compound  space group  case  observed  functional  remark  result
W2Ta2C3  C2/m  -  -  r2SCAN+rVV10  -  formation energy -0.38 eV per atom
Co4PdNi  P-6m2, hexagonal  -  -  DFT (r2SCAN)  -  formation energy 0.03 eV per atom
inverse perovskite Sr3GeO  Pnma, orthorhombic  -  a = 7.133, b = 10.097, c = 7.145 Å (diffraction, on the paper's own axes)  DFT (r2SCAN)  -  lattice constant a 7.165 Å; lattice constant b 10.12 Å; lattice constant c 7.141 Å; density 4.506 g/cm³; mean distance to the nearest neighbour 2.692 Å; shortest distance from Ge to its first shell of neighbours 3.188 Å
CoRuNi16  C2/m, monoclinic  -  -  MACE-MPA-0 (machine-learned potential)  -  volume 11.1 Å³ per atom
SrMnSeO6  P312, trigonal  -  -  DFT (r2SCAN)  -  volume 12.5 Å³ per atom
NbGaF3  Pm-3m  -  -  PET-MAD-S 1.6 (machine-learned potential)  -  volume 15.4 Å³ per atom
Ga4Al2PSb5  P3m1, trigonal  [1-100] axis strained uniaxially by +0.75%  -  DFT (r2SCAN)  doubtful: the gap is so narrow that the bands may be crossed or inverted  calculated band gap 0.12 eV
orthorhombic TiNiSi  Pnma, orthorhombic  under +2.4% shear between [010] and [001]  -  DFT-PBEsol  -  density of states within about 0.4 eV of the Fermi level 0.533 states/eV per atom; energy relative to the unstrained cell 2.825 meV/atom; shear stress 2.943 GPa
MnPt7  I4/mmm, tetragonal  [001] axis strained uniaxially by +1.5%  -  PBEsol+DMFT  -  largest lasting moment of a d shell in the paramagnet 4.155 μB; largest instantaneous moment of a d shell 4.236 μB
o-HfO2  Pca21, orthorhombic  [001] axis strained uniaxially by -0.75%  unstrained HfO2 (monoclinic, P21/c): smallest direct gap 5.61 eV (powder, 300 K, diffuse reflectance)  hybrid DFT (HSE06)  -  calculated smallest direct gap 6.370 eV; hole mass (harmonic mean over directions) 1.854 m_e; energy relative to the unstrained cell 0.713 meV/atom; uniaxial stress, positive in tension -2.711 GPa
NbW2  Fd-3m  -  -  r2SCAN+rVV10  -  density of states within about 0.2 eV of the Fermi level 0.997 states/eV per atom
C31H16Br2N9  P-1  -  volume 12.22 Å³/atom (293 K, diffraction)  rVV10  -  volume 11.9 Å³ per atom
beta-BaCu2S2  -  under +3.6% shear between [001] and [100]  unstrained BaCu2S2 (phase not stated): band gap 2.3 eV  PBE0  -  calculated band gap 1.54 eV
SrPd2SnP  I4mm, tetragonal  -  -  hybrid DFT (HSE06)  doubtful: it includes the strain energy of another functional's geometry  formation energy -0.86 eV per atom
CoNi12Au3  P4/mmm, tetragonal  -  -  DFT-PBEsol  -  magnetic moment 0.53 μB per atom
CrPt  Pmma  -2% biaxial strain in the (001) plane  -  DFT (r2SCAN)  -  magnetic moment 0.00 μB per atom
C4H8N2S4  C2/m  -  -  rVV10  -  volume 13.9 Å³ per atom
Sr2CN2Cl2  P-3m1, trigonal  -  Sr2CN2Cl2 (C2/m): volume 20.98 Å³/atom (diffraction)  DFT-PBEsol  -  volume 23.3 Å³ per atom
Mg3BN3  P4/mmm, tetragonal  ε_biax = +0.75% in the (100) plane  -  M11  -  calculated smallest direct gap 6.474 eV
CoS  P63/mmc, hexagonal  -  CoS (α): formation enthalpy -19.3 kcal/mol (298 K, precipitated)  DFT-PBEsol  -  formation energy -0.25 eV per atom
Sc2SnSb  Cmcm, orthorhombic  -  -  r2SCAN-L  -  formation energy -0.82 eV per atom
Cu4Al2InBS8  C2, monoclinic  ε_biax = +0.5% in the (001) plane  -  TM  -  electron effective mass 0.23 electron masses
CsCr5Se8  C2/m, monoclinic  at a pressure of 1 GPa  -  DFT (r2SCAN)  -  lattice constant a 18.92 Å; lattice constant b 3.677 Å; lattice constant c 9.149 Å; density 5.525 g/cm³; mean distance to the nearest neighbour 2.578 Å; shortest distance from Cr to its first shell of neighbours 2.475 Å
Pt7Pd  Fm-3m, cubic  -  -  OFR2  -  volume 15.0 Å³ per atom
ZrTaSi3C5  Cm, monoclinic  -  -  DFT (r2SCAN)  -  volume 12.2 Å³ per atom
C7H6FN3O4S2  P1, triclinic  -  -  r2SCAN+D3(BJ)-ATM  doubtful  hole mass (harmonic mean over directions) 5.285 m_e
AuRh7  Fm-3m, cubic  [110] axis strained uniaxially by +2.4%  -  DFT-PBEsol  -  volume 14.1 Å³ per atom
Hf2S3Se  Pm  -  -  r2SCAN+D3(BJ)  -  formation energy -1.81 eV per atom
CoCd2  Fddd, orthorhombic  -  -  MACE-MPA-0 (machine-learned potential)  -  formation energy 0.18 eV per atom
ZnSiPSb  Cc  on the lattice of ZnSiPAs  -  DSH  -  calculated band gap 1.02 eV
Ag2AlGaO4  P2/m, monoclinic  -  -  optB86b-vdW  -  formation energy -1.79 eV per atom
Ru6Al5Pb  Cmmm, orthorhombic  -  -  PET-MAD-S 1.6 (machine-learned potential)  -  lowest optical phonon at the zone centre (negative if imaginary) 102.9 cm⁻¹